When LISe (LiInSe₂) in #115 (with the lattice vectors of LiGaSe₂) is calculated with r2SCAN+D3(BJ), the calculated direct band gap is 2.073 eV. Experiment gives unstrained LiInSe2 (orthorhombic, Pna21) a band gap of 2.86 eV (direct).
We ran DD-r2SCANH on CuPS3 in P42/mnm (+3.6% uniaxial strain along [001], other dimensions held) and found that its calculated direct band gap is 2.556 eV. In experiments on unstrained CuPS3 (P42/mnm), the band gap is 2.2 eV (298 K, UV-vis diffuse reflectance).
When ordered Cd₀.₇₅Zn₀.₂₅Se in #160 is calculated with r²SCAN, the calculated direct band gap is 1.087 eV.
When full-Heusler TaFe₂Al in #225 (under biaxial strain of +2.4% in the (110) plane, other dimensions fixed) is calculated with HSE06, the calculated direct band gap is 1.615 eV.
We ran evGW@r2SCAN on K₂Cd₂OSe₂ in #12 (+3% equibiaxial strain in (010)) and found that its calculated direct band gap is 2.719 eV.
We ran BEEF-vdW on ordered Ga₀.₇₅Al₀.₂₅P in #25 (with the lattice vectors of Ga₃AlAs₄) and found that its calculated direct band gap is 0.863 eV.
When ordered In₀.₂₅Ga₀.₂₅Al₀.₅N in #12 (12 GPa) is calculated with HSE06, the calculated direct band gap is 3.936 eV.
When CuAu-ordered Ga₀.₅Al₀.₅As in #115 (-0.75% equibiaxial strain in (100)) is calculated with HSE06, the calculated direct band gap is 1.949 eV.
When ordered Sc₀.₂In₀.₆Al₀.₂N in #160 (+3% [11̄00] uniaxial strain) is calculated with r2SCAN+D3(BJ), the calculated direct band gap is 0.754 eV.
We ran HSEsol on ordered Ga₀.₆Al₀.₄As₀.₂Sb₀.₈ in #44 (-0.75% [010] uniaxial strain) and found that its calculated direct band gap is 0.926 eV.
We ran HSE06 on Cs₂TiBr₄Cl₂ in #139 and found that its calculated direct band gap is 2.614 eV.
When ordered W₀.₇₅Mo₀.₂₅S₁.₂₅Se₀.₇₅ in #156 is calculated with B3LYP, the calculated direct band gap is 1.899 eV.
When Ca₄BiTeSBr in #119 is calculated with MS1, the calculated direct band gap is 1.570 eV.
When cesium hexachloroantimonate(V) (CsSbCl₆) in #148 (-1.2% equibiaxial strain in (0001)) is calculated with GGA-PBEsol, the calculated direct band gap is 2.124 eV.
When tetrafluorosilane (SiF₄) in #217 (2 GPa) is calculated with LDA, the calculated direct band gap is 8.294 eV.
We ran HISS on Al₃N₂As in #119 (remark: doubtful) and found that its calculated direct band gap is 1.364 eV.